According to r2SCAN, cubic PtNiSi [F-43m, cubic] has a DOS within ~0.2 eV of EF of 0.587 states/eV per atom and an average vF of 6.908 10⁵ m/s.
According to r2SCAN, CrB-type ThPt has a ρ of 14.38 g/cm³, a mean nearest-neighbour distance of 3.006 angstrom, a lattice constant a of 3.937 angstrom, a unit-cell parameter b of 11.26 angstrom, a unit cell dimension c of 4.453 angstrom and a mean bond length between the Pt site and its 9 nearest neighbours of 3.088 angstrom. As measured, it has a = 3.9, b = 11.09, c = 4.454 Å (on the paper's own axes).
At the PBE+U level, rhombohedral NiBi2HfO6 [R3, rhombohedral] shows a maximum site-projected spin moment of 1.778 μB.
At the rev-vdW-DF2 level, HfF4 [P2/c] (remark: doubtful; without LO-TO splitting) shows a top zone-centre optical mode of 583 cm⁻¹.
At the PBE+D3(BJ) level, orthorhombic SbNbCl4I4 [Cmmm, orthorhombic] shows an average volume per atom of 31.5 Å^3/atom.
According to PBEsol, tetragonal TaCoNiSi2 [I-4m2, tetragonal] (keeping the HfCoNiSi2 lattice) has a DOS within ~0.2 eV of EF of 0.634 states/eV per atom, a spin polarization ratio near the Fermi energy of -9.52 %, a maximum site-projected spin moment of 0.482 μB, an orientationally averaged unscreened plasma frequency of 3.638 eV, a Drude ħω_p (ab-plane component) of 3.233 eV and an ωp ∥ c of 4.337 eV.
According to WC, nickel (biaxial ε∥ = -0.75%, (001) plane) has a magnetic moment per atom of 0.65 Bohr magnetons per atom. In the lab, unstrained Ni (fcc, Fm-3m) shows a saturation moment per atom of 0.604 μB.
At the PET-OMat-S (machine-learned potential) level, tetragonal PdFeCo3Ni3 [P4mm, tetragonal] shows a K0 of 183 GPa.
According to GFN1-xTB (tight binding), Al2PAs [R3m] has a second-order elastic constant C44 of 29.41 GPa, a Poisson's ratio (Voigt–Reuss–Hill average) of 0.290, an empirically estimated Vickers hardness of 5.070 GPa, a longitudinal acoustic velocity (polycrystalline average) of 6.056 km s⁻¹, an aggregate shear-wave velocity VS of 3.294 km s⁻¹ and a ΘD (elastic) of 393.8 K.
At the r2SCAN level, trigonal SnSi5C6 [P3m1, trigonal] (P = 6 GPa) shows a computed band-gap energy of 0.99 eV.
At the rev-vdW-DF2 level, trigonal SnMoS4 [P3m1, trigonal] (P = 4 GPa) shows a volumetric strain of -7.801 %.
At the PBE level, GeSiO4 [Cc] (-1.6% biaxial strain in the (001) plane) shows a lattice constant a of 5.036 angstrom, a unit-cell parameter b of 8.738 angstrom, a unit cell dimension c of 8.549 angstrom, a ρ of 2.910 g/cm³, a shortest O–X distance (X in the first shell) of 1.634 angstrom and an out-of-plane strain normal to (001) of 0.433 %.
At the PBEsol level, cubic Zn4ReGa [F-43m, cubic] shows an enthalpy of formation of 0.29 eV per atom.
At the PET-MAD-S 1.6+D3(BJ) (machine-learned potential) level, cubic Ba2BiTaO6 (-1.5% strain applied along the [001] axis) shows an average volume per atom of 15.6 Å^3/atom.
According to optB88-vdW, trigonal PtSeTe [P3m1, trigonal] (P = 1 GPa) has a DOS(EF) of 0.346 states/eV per atom.
At the PBEsol level, Al2O3 [Pbcn] shows a ρ of 4.045 g/cm³, a mean nearest-neighbour distance of 1.864 angstrom, a lattice constant a of 7.030 angstrom, a unit-cell parameter b of 4.812 angstrom, a unit cell dimension c of 4.949 angstrom and a mean bond length between the Al site and its 6 nearest neighbours of 1.930 angstrom. When Al2O3 (hexagonal, R-3c) is measured, the density is 3.95 g/cm³.